Calculated properties

formula, symmetry, case, functional, remark, result, measured
carborundum (SiC), Cm, -, GGA-PBE, -, computed band gap 0.70 eV, "SiC (4H, P63mc): band gap = 3.2 eV (indirect)"
geikielite (MgTiO3), R-3, at 2.5 GPa, HSE03, -, computed band gap 4.97 eV, "MgTiO3 (geikielite, R-3) at ambient pressure: band gap = 3.7 eV"
Sn3CGe2, I-4m2, -, LDA, -, bulk modulus 70 GPa, -
h-BN, P63/mmc, -0.75% uniaxial strain along [0001], r²SCAN, -, computed band gap 4.11 eV, "unstrained BN (h-BN, P63/mmc): band gap = 5.9 eV (approximate)"
Sn3MoSe8, P-6m2, -, RPBE, -, electronic density of states near the Fermi level (within about 0.4 eV) 0.462 states/eV per atom, -
CsAuBr2Cl, Cm, +3.38% shear strain between [100] and [010], HSEsol, "doubtful: the step to a band edge, which was taken from another method's bands, may not hold here", computed band gap 0.58 eV, -
Sr2HfTiO6, I4/m, -, GGA-PBEsol, -, average volume per atom 12.7 Å³ per atom, -
strontium ruthenium niobium oxide Sr2RuNbO6, P4/mmm, -, r²SCAN, doubtful, spin polarisation of the electronic states near the Fermi level -78.65 %, -
SrIn2 intermetallic, P6_3/mmc, -2% uniaxial strain along [1-100], GGA-PBE, -, electronic density of states near the Fermi level (within about 0.2 eV) 0.167 states/eV per atom; E_strain 2.382 meV per atom; tension-positive uniaxial stress -1.238 GPa, -
SnGeTe2, P4/mmm, +2% biaxial strain in the (100) plane, GGA-PBEsol, without LO-TO splitting, highest optical phonon frequency at Γ 96 1/cm, -
neighborite (sodium magnesium trifluoride), -, +3% uniaxial strain along [100], GGA-PBEsol, -, a-axis lattice constant 5.659 Å; b lattice parameter 7.612 Å; cell parameter along the c axis 5.294 Å; crystallographic density Dx 3.037 g cm⁻³; average nearest-neighbor distance ⟨dNN⟩ 2.046 Å; shortest center-to-vertex distance in the Na coordination polyhedron 2.283 Å, "NaMgF3 (Pnma): a = 5.485, b = 7.656, c = 5.349 Å (225 K, diffraction, on the paper's own axes); unstrained NaMgF3 (orthorhombic perovskite (neighborite), Pnma): density = 3.06 g/cm³"
tantalum tin selenide TaSnSe4, -, "nanosheet, +1.2% biaxial strain in its plane", GGA-PBEsol, -, computed band gap 0.00 eV, -
ZrPt3S4Se4, P2/m, -, r²SCAN, doubtful: it includes the strain energy of another functional's geometry, E_f -0.66 eV/atom, -
PbCdSSe, P-6m2, -, PET-OMAD-S+D3(BJ) (machine-learned potential), -, E_f -0.28 eV/atom, -
magnesium cadmium zinc oxide MgCdZnO3, P3m1, +2% biaxial strain in the (11-20) plane, LDA, -, CBM effective mass 0.19 m_0, -
NbWAsP3, Cm, at 8 GPa, r2SCAN+rVV10, -, electronic density of states near the Fermi level (within about 0.2 eV) 0.359 states/eV per atom, -
fluorite cadmium(II) fluoride, -, -, GGA-PBE, without LO-TO splitting, highest optical phonon frequency at Γ 285 1/cm, "highest zone-centre phonon = 315 cm⁻¹ (300 K, Raman scattering)"
tin silicide SnSi2, Fm-3m, -, r²SCAN, -, crystallographic density Dx 4.210 g cm⁻³; average nearest-neighbor distance ⟨dNN⟩ 2.819 Å; a-axis lattice constant 6.510 Å; smallest separation between any tin atom and another atom 2.819 Å, -
DyCuMnSn2 intermetallic, P4/nmm, -, GGA-PBE, -, E_f -0.25 eV/atom, -
hafnium zirconium nitride HfZrN2, C2/m, "+3% uniaxial strain along [100], other dimensions held", optB88-vdW, -, electronic density of states near the Fermi level (within about 0.4 eV) 0.325 states/eV per atom, -
tantalum vanadium niobium oxide Ta2VNbO10, Amm2, at 10 GPa, PBE0, -, computed Eg (direct) 4.184 eV, -
zirconium oxide (ZrO2), P4_2/nmc, at 2.5 GPa, PBE+SOC, doubtful, reciprocal of the direction-averaged inverse hole effective mass 1.618 m_0, -
Ba3RuMnO7, I4mm, -, PBE+U, -, average volume per atom 14.7 Å³ per atom, -
manganese diiodide (MnI2), C2/m, +0.8% uniaxial strain along [010], rev-vdW-DF2, -, longest Mn bond length in the first coordination shell 2.890 Å; avg. transverse strain εT -0.207 %, -